Compound  Symmetry  Case  Theory  Remark  Result  experiment
matlockite-type BaFI  -  -  PET-OMAD-S (machine-learned potential)  -  atomic volume 28.0 Å³/atom  volume 28.74 Å³/atom (diffraction)
HfZrBi  Pnma  -  r²SCAN+SOC  doubtful: it includes the strain energy of another functional's geometry  E_f -0.27 eV/atom  -
Ba₂Ag₂AsSb  P-6m2  (11-20) surface, 9.4 Å slab  SG4  doubtful: it includes the strain energy of another functional's geometry  surface energy per unit area 0.72 J/m^2  -
MnCo3  I4/mmm  (100) surface, 5.2 Å film  HSE06  doubtful: it includes the strain energy of another functional's geometry  surface energy per unit area 1.31 J/m^2  -